Computed values

C₁₄H₁₀N₄S₄ in C2/m, -2.4% strain applied along the [001] axis by r2SCAN+D3(BJ) → unit cell dimension a 27.73 Å, lattice parameter b 3.245 Å, cell length c 7.747 Å, density 1.752 g/cm3, average nearest-neighbor distance 1.202 Å, minimum first-shell distance around H 1.021 Å
Sc₆Ru₄CuAu in I4/mmm by r2SCAN meta-GGA → unit cell dimension a 4.600 Å, cell length c 19.28 Å, density 7.609 g/cm3, average nearest-neighbor distance 2.764 Å, minimum first-shell distance around Cu 2.881 Å, longest Cu bond length in the first coordination shell 3.253 Å
Pb₄CdTe₅ in I4/mmm by HSE06 hybrid DFT → unit cell dimension a 4.567 Å, cell length c 31.97 Å, density 7.867 g/cm3, average nearest-neighbor distance 3.116 Å, minimum first-shell distance around Cd 2.998 Å, longest Cd bond length in the first coordination shell 3.229 Å
Ba₂LaCoO₆ in Fm3̄m by r2SCAN meta-GGA → unit cell dimension a 8.366 Å, density 6.449 g/cm3, average nearest-neighbor distance 2.129 Å, minimum first-shell distance around La 2.321 Å, longest La bond length in the first coordination shell 2.321 Å
thortveitite-type scandium pyrogermanate, P = 9 GPa by HSE06 hybrid DFT → unit cell dimension a 6.474 Å, lattice parameter b 8.486 Å, cell length c 4.841 Å, density 4.430 g/cm3, average nearest-neighbor distance 1.782 Å, minimum first-shell distance around Sc 2.041 Å
Pt₆ZnSb in P4/mmm by r2SCAN meta-GGA → unit cell dimension a 3.968 Å, cell length c 7.963 Å, density 17.98 g/cm3, average nearest-neighbor distance 2.768 Å, minimum first-shell distance around Zn 2.756 Å, longest Zn bond length in the first coordination shell 2.806 Å
PdPtBi₂O₈ in P2/m, (100) biaxial strain, ε = -0.5% by DFT (PBEsol) (remark: doubtful: the cell may not be fully relaxed) → unit cell dimension a 4.820 Å, density 9.130 g/cm3, average nearest-neighbor distance 2.026 Å, minimum first-shell distance around O 1.965 Å, longest O bond length in the first coordination shell 2.397 Å
potassium hexabromoosmate(IV) (K₂OsBr₆) in Fm3̄m, -2% strain applied along the [111] axis by r2SCAN meta-GGA → unit cell dimension a 10.31 Å, density 4.528 g/cm3, average nearest-neighbor distance 2.737 Å, minimum first-shell distance around Os 2.489 Å, longest Os bond length in the first coordination shell 2.489 Å, mean transverse strain ε_trans 0.548 %; vs measured: unstrained K2OsBr6 (K2PtCl6 type, Fm-3m): a = 10.3 Å
Li2RhGa in F-43m by DFT (PBEsol) → unit cell dimension a 5.945 Å, density 5.896 g/cm3, average nearest-neighbor distance 2.574 Å, minimum first-shell distance around Li 2.574 Å, longest Li bond length in the first coordination shell 2.574 Å; vs measured: a = 6.032 Å (diffraction)
Pb₆S₂SeTe₃ in Pmmm by r2SCAN meta-GGA → unit cell dimension a 4.465 Å, lattice parameter b 6.318 Å, cell length c 13.40 Å, density 7.771 g/cm3, average nearest-neighbor distance 3.140 Å
Au₃NO₃Se in R3c by DFT (PBEsol) (remark: doubtful) → unit cell dimension a 8.303 Å, average distance from the Au site to its 2 nearest neighbors 2.029 Å
Zr4N3 in C2/m by r2SCAN meta-GGA → unit cell dimension a 10.79 Å, lattice parameter b 3.260 Å, cell length c 5.615 Å, density 6.966 g/cm3, average nearest-neighbor distance 2.247 Å, cell angle beta (conventional cell) 100.8 deg
Cs₂CrClBr₅ in I4mm, spin-polarized, FM by DFT (PBEsol) → unit cell dimension a 7.235 Å, cell length c 10.85 Å, density 4.402 g/cm3, average nearest-neighbor distance 2.680 Å
Ce₂CuRuSi₂ in P4̄m2, (001) biaxial strain, ε = +0.75% by DFT (PBEsol) → unit cell dimension a 4.087 Å, cell length c 6.691 Å, density 7.444 g/cm3, average nearest-neighbor distance 2.639 Å, minimum first-shell distance around Si 2.441 Å, longest Si bond length in the first coordination shell 2.441 Å
Mg₅Pd₄Ni in P4/mmm by r2SCAN meta-GGA → unit cell dimension a 3.037 Å, cell length c 16.54 Å, density 6.596 g/cm3, average nearest-neighbor distance 2.701 Å
Mn₂Fe₃Co₅ in P4/mmm, P = 3 GPa by DFT (PBEsol) → unit cell dimension a 2.419 Å, cell length c 17.21 Å, density 9.437 g/cm3, average nearest-neighbor distance 2.405 Å, minimum first-shell distance around Co 2.393 Å, longest Co bond length in the first coordination shell 2.459 Å